Task: estimate the r²SCAN0 result for chalcopyrite SnCdP₂.
Answer: T_Debye 302 K
As measured, it has a Debye temperature of 264 K (chalcopyrite).

Q: What does r²SCAN0 give for Fe₂Ge₃ (P4̄c2)?
A: The Fe spin magnetic moment m_s is 2.98 Bohr magnetons.

Task: estimate the LC-ωPBE result for tetragonal BiOBr (P4/nmm) (lattice parameters and atomic positions from r2SCAN+rVV10).
Answer: calculated minimum direct band gap 8.05 eV
As measured, it has a smallest direct gap of 3.0 eV (293 K, optical absorption).

Task: estimate the HSE06 result for orthorhombic ZrSrO₃ (Pnma) (geometry optimized with r2SCAN).
Answer: calculated electronic band gap 5.30 eV

Task: estimate the RPBE result for La10OSe14 (I41/acd).
Answer: formation enthalpy -2.06 eV per atom

Q: What does vdW-DF2 give for wadeite-type K₂Si₄O₉?
A: The cell volume per atom is 12.7 Å³ per atom.
When K2Si4O9 (P63/m) is measured, the volume is 12.00 Å³/atom (diffraction).

Task: estimate the HSEsol result for K3YF6 (P21/c).
Answer: calculated electronic band gap 8.74 eV

Q: What does DD-r²SCANH give for B1 LaP (geometry optimized with r2SCAN)?
A: The calculated minimum direct band gap is 0.54 eV.

Q: What does optB86b-vdW give for Bi₄GeTe₇ (P3̄m1)?
A: The formation enthalpy is -0.20 eV per atom.
Measurements on it find a formation enthalpy of -231.7 kJ/mol (powder, 298 K, EMF of concentration cells).

Task: estimate the PBE+D3 result for Ba₄Ge₃S₉Cl₂ (P6₃).
Answer: calculated minimum direct band gap 2.54 eV
In experiments on Ba4Ge3S9Cl2 (P63), the band gap is 2.91 eV (hexagonal).

Q: What does rVV10 give for 1T-VSe₂?
A: The K_0 is 37 GPa.
Measurements on it find a bulk modulus of 46.5 GPa (1T trigonal, 300 K, high-pressure powder x-ray diffraction).

Q: What does r2SCAN give for delta-PbCsI₃ (Pnma)?
A: The cell volume per atom is 46.6 Å³ per atom.
In experiments on PbCsI3 (Pnma), the volume is 47.46 Å³/atom (295 K, diffraction).

Task: estimate the vdW-DF-cx result for YB₆ (Pm3̄m).
Answer: K_0 174 GPa
Experiment gives YB6 (Pm-3m) a bulk modulus of 165.9 GPa (cubic CaB6-type, 300 K, synchrotron X-ray diffraction in diamond anvil cell).

Task: estimate the RPBE result for hexagonal Mn3Ge (P63/mmc).
Answer: unit-cell parameter a 5.205 angstrom and c 4.285 angstrom
In the lab, Mn3Ge (P63/mmc) shows a = 5.347 Å (D0_19, composition Mn3.4Ge).

Q: What does BEEF-vdW, with its ensemble's spread give for Nb₅Si₃ (I4/mcm)?
A: The formation enthalpy is -0.69 eV per atom.
Measurements on it find a formation enthalpy of -0.6695 eV/atom (powder, 298 K, direct synthesis calorimetry).

Task: estimate the vdW-DF2 result for cubic perovskite MnKF₃.
Answer: C33 104 GPa, C44 23.8 GPa and C66 23.8 GPa
As measured, it has a C44 of 25.6 GPa (perovskite, single crystal, 298 K, Brillouin light scattering).

Task: estimate the optB88-vdW result for AlZrNi₂ (Fm3̄m).
Answer: net magnetic moment μ 0.00 Bohr magnetons per atom

Task: estimate the MS2 result for ThCr2Si2-type Pd₂BaAs₂.
Answer: longitudinal sound speed 3.87 km/s, transverse sound velocity 2.16 km/s and T_Debye 258 K
In experiments on Pd2BaAs2 (ThCr2Si2-type tetragonal, I4/mmm), the Debye temperature is 144 K (single crystal, calorimetric, specific heat).

Q: What does PBEsol, Reuss's bound at 300 K, on the crystal relaxed again in that give for CsSCN (Pnma)?
A: The K_0 is 8 GPa.
Experiment gives it a bulk modulus of 13.2 GPa (adiabatic).

Q: What does r²SCAN+D3 give for BiPdLa (F4̄3m)?
A: The cell volume per atom is 27.2 Å³ per atom.

Task: estimate the HSEsol result for CoGa2O4 (Imma).
Answer: Co spin magnetic moment m_s 2.58 Bohr magnetons

Task: estimate the PBE0 result for Pb₂RbCl₅ (P2₁/c).
Answer: calculated minimum direct band gap 5.47 eV
Experiment gives it a band gap of 4.83 eV (monoclinic).

Task: estimate the vdW-DF3-opt2 result for Cd₃As₂ (I4₁/acd).
Answer: cell volume per atom 26.0 Å³ per atom
Experimentally, it has a volume of 25.36 Å³/atom (100 K, diffraction).

Q: What does HSE06 give for calcite-type FeBO₃ (structure from r2SCAN with a Hubbard U correction)?
A: The calculated electronic band gap is 3.66 eV.